formula	space group	system	functional	remark	result	measured
trigonal HfSi2C3	P3m1	-	PET-MAD-S 1.6 (machine-learned potential)	without LO-TO splitting	highest zone-center phonon frequency 897 cm-1	-
tetragonal PtCoNi6	P4/mmm	-	MACE-MPA-0 (machine-learned potential)	without LO-TO splitting	highest zone-center phonon frequency 254 cm-1	-
tetragonal CaPbSn2O6	P4/mmm	-	PBE	-	volume 13.7 Å³/atom	-
monoclinic LiAuI4	P21/c	-	PBE+D3(BJ)	-	volume 31.9 Å³/atom	volume = 33.09 Å³/atom (diffraction)
monoclinic MgCd2Zn3O6	Cm	-	LDA	-	hole mass (harmonic mean over directions) 0.316 m_e	-
orthorhombic Zr2VRu3Si3	Amm2	-	PET-OMat-S (machine-learned potential)	-	shear modulus (Hill average) 94.22 GPa; Young's modulus (Hill average) 242.1 GPa	-
tetragonal Ta3W3N4	P4mm	ε_[001] = +0.75%, uniaxial	r²SCAN+rVV10	-	density of states within about 0.2 eV of the Fermi level 0.260 states/eV per atom	-
SiGe	P3m1	-3% biaxial strain in the (11-20) plane	Tersoff (force field)	-	energy relative to the unstrained cell 24.09 meV/atom; mean in-plane stress, positive in tension -6.289 GPa	-
monoclinic Na2BiSbO4	C2	C2 chemical order, 100% hetero-pairs	PBE	-	lattice constant a 7.515 Å; lattice constant b 7.505 Å; lattice constant c 5.827 Å; density 5.674 g/cm³; mean distance to the nearest neighbour 2.144 Å	-
BiSbSe2Te	R3m	+2.4% biaxial strain in the (0001) plane	B3LYP	-	computed smallest direct gap 0.943 eV	unstrained BiSbSe2Te (tetradymite solid solution, R-3m): band gap = 0.3 eV (77 K, scanning tunneling spectroscopy)
orthorhombic Fe2PtNi5	Pmmm	(001)-plane biaxial strain: -3%	PET-OMat-S (machine-learned potential)	-	energy relative to the unstrained cell 16.81 meV/atom; mean in-plane stress, positive in tension -7.632 GPa	-
geikielite (magnesium titanate)	-	-	LDA	-	lattice constant a 5.000 Å; lattice constant c 13.68 Å; density 4.042 g/cm³; mean distance to the nearest neighbour 1.884 Å	a = 5.05, c = 13.93 Å (E2_2), density = 3.91 g/cm³ (single crystal, synthetic crystals, specific gravity)
orthorhombic TiO2 (titanium dioxide)	Pnma	-	PBEsol	-	computed smallest direct gap 3.016 eV	TiO2 (anatase, I41/amd): smallest direct gap = 3.5 eV
rhombohedral TiTa2NbN4	R3m	external pressure of 2 GPa	PBE	-	volume 10.4 Å³/atom	-
In3GaTe4	-	nanosheet	PBE	-	mean electron effective mass 0.16 m_e	-
LaCrGe3	P63/mmc	-3% biaxial strain in the (10-10) plane	PBEsol	-	lattice constant c 5.482 Å; density 7.710 g/cm³; mean distance to the nearest neighbour 2.545 Å; shortest distance from Ge to its first shell of neighbours 2.423 Å; longest distance from Ge to its first shell of neighbours 2.620 Å; strain normal to the (10-10) plane 1.683 %	unstrained LaCrGe3 (P63/mmc): a = 6.2, c = 5.766 Å (single crystal, 295 K, single-crystal X-ray diffraction)
h-boron nitride	-	-	PBEsol	-	computed smallest direct gap 3.469 eV	BN (hexagonal layered, P63/mmc): smallest direct gap = 6.36 eV (film, 300 K, photocurrent excitation spectroscopy)
B2Al5As5Sb2	R3m	-	PBEsol	-	volume 21.4 Å³/atom	-
orthorhombic Sc2ZrAs2Se2	Pmmm	-	LDA	-	lattice constant a 5.281 Å; lattice constant b 5.294 Å; lattice constant c 5.309 Å; density 5.470 g/cm³; mean distance to the nearest neighbour 2.642 Å; shortest distance from Sc to its first shell of neighbours 2.641 Å	-
tetragonal Mn2GaAlIn2	P4mm	-	LDA	not the ground state; doubtful: the result may owe much to the strain of another method's geometry	density of states within about 0.2 eV of the Fermi level 0.714 states/eV per atom; spin polarisation near the Fermi level -31.13 %; largest spin moment on one atom 3.319 μB	-
monoclinic YTaO4 (yttrium tantalate)	P21	biaxially strained by +2.4% in the (001) plane, cell otherwise fixed	HSE06@PBE	-	computed smallest direct gap 5.193 eV	unstrained YTaO4 (C2/c): optical gap = 5.0 eV (single crystal, absorption edge from Tauc plots of polarized transmittance)
cubic CoGa4	Im-3m	-	PBE	-	density 6.464 g/cm³; mean distance to the nearest neighbour 2.415 Å; lattice constant a 5.578 Å; mean distance from the Co site to its 8 nearest neighbours 2.415 Å	-
rhombohedral ScInN2	R-3m	(0001)-plane biaxial strain: -0.75%	PBEsol	-	volume 11.8 Å³/atom	-
tetragonal NiAl7	I4/mmm	(001)-plane biaxial strain: +3.6%	PET-OMAD-S (machine-learned potential)	-	energy relative to the unstrained cell 17.67 meV/atom; mean in-plane stress, positive in tension 4.662 GPa	-
rock salt zirconium nitride	Fm-3m	-	optB88-vdW	-	volume 12.1 Å³/atom	volume = 11.99 Å³/atom (diffraction)
cubic Mo4AlS8	F-43m	biaxially strained by +1.5% in the (001) plane, cell otherwise fixed	PBE	-	computed band gap 0.00 eV	-
W3MoSe8	Imm2	+1% biaxial strain in the (001) plane	GFN1-xTB (tight binding)	doubtful	mean electron effective mass 0.81 m_e	-
tetragonal InGaAl2Sb4	P-4m2	-	r2SCAN	-	volume 30.7 Å³/atom	-
bcc Fe	Im-3m	-	SCAN	-	density of states within about 0.2 eV of the Fermi level 0.915 states/eV per atom; mean Fermi velocity 3.933 10⁵ m/s; spin polarisation near the Fermi level -45.70 %; largest spin moment on one atom 2.615 μB	ordered moment = 2.2 μB (for Fe, neutron scattering)
hexagonal FeSn (iron monostannide)	P6/mmm	in the unit cell of FeGe	PBEsol	-	net magnetic moment 0.58 μB/atom	-
InTe	R3m	-	PBE+D3(BJ)	-	density 5.792 g/cm³; mean distance to the nearest neighbour 2.815 Å; lattice constant a 4.307 Å; lattice constant c 25.96 Å; mean distance from the Te site to its 3 nearest neighbours 2.852 Å	InTe (I4/mcm): density = 6.29 g/cm³ (298 K)
cubic Ba2TiSnO6	Fm-3m	-	LDA	-	volume 12.9 Å³/atom	-